Computed values

Q: What does r2SCAN give for Ir2CaGe2 (P4/nmm, #129)?
A: The permittivity at 633 nm (ε1) is -5.8 and the permittivity at 633 nm (ε2) is 17.

Q: What does r2SCAN give for C18H20Au2N8 (P-1, #2)?
A: The r2SCAN gap without the coupling is 3.07 eV.

Q: What does r2SCAN+rVV10 give for Ag3AsSe4 (Pmn21)?
A: The nearest neighbours (As–Se) is 2.35 Å and the nearest neighbours (Ag–Se) is 2.59 Å.

Task: estimate the r2SCAN+rVV10 result for Rb4OI2 (I4/mmm, #139).
Answer: volume 38.9 Å³/atom

Q: What does r2SCAN give for CaYCuSeS2 (Cmcm)?
A: The field gradient Vzz (Cu) is 2.22 ×10²¹ V/m², the field gradient's asymmetry (Cu) is 0.51, the quadrupole coupling size (Cu) is 11.8 MHz, the highest NQR line (Cu) is 6.16 MHz, the field gradient Vzz (Se) is -7.00 ×10²¹ V/m² and the field gradient's asymmetry (Se) is 0.24.

Q: What does r2SCAN+rVV10 give for C9H12N2O (P21, #4)?
A: The volume is 8.3 Å³/atom.
As measured, C9H12N2O (P21) has a volume of 8.90 Å³/atom (173 K, diffraction).

Task: estimate the r2SCAN+U result for MnSb4O12 (P1, #1).
Answer: electron mass (at 16° from [011]) 2.4 m_e, electron mass (at 11° from [01−1]) 10 m_e and electron mass (at 11° from a) 21 m_e

Q: What does r2SCAN give for AgIr2Y5 (I4/mcm, #140)?
A: The volume is 25.0 Å³/atom.

Q: What does r2SCAN give for double perovskite TiCa2SiO6?
A: The bulk modulus is 218 GPa.
Experimentally, it has a bulk modulus of 188 GPa (ultrasonic interferometry).

Task: estimate the r2SCAN+rVV10 result for lithium tellurite (C2/c, #15).
Answer: gap slope with pressure -130 meV/GPa, calculated gap slope with log volume 2.85 eV, calculated least direct gap slope with log volume 2.73 eV and hydrostatic bulk modulus 21.9 GPa

Task: estimate the r2SCAN result for Ag3Ce2LiS6 (C2/m, #12).
Answer: electron mass (along b) 18 m_e

Task: estimate the r2SCAN+rVV10 result for UMn2Na2Se6 (C2/m, #12).
Answer: plasma frequency 1.12 eV, rms Fermi velocity 2.65 ×10⁵ m/s, resistivity times mean free path 114 ×10⁻¹⁶ Ω m², lowest plasma frequency 0.35 eV, highest plasma frequency 1.78 eV and resistivity times mean free path along best axis 47.4 ×10⁻¹⁶ Ω m²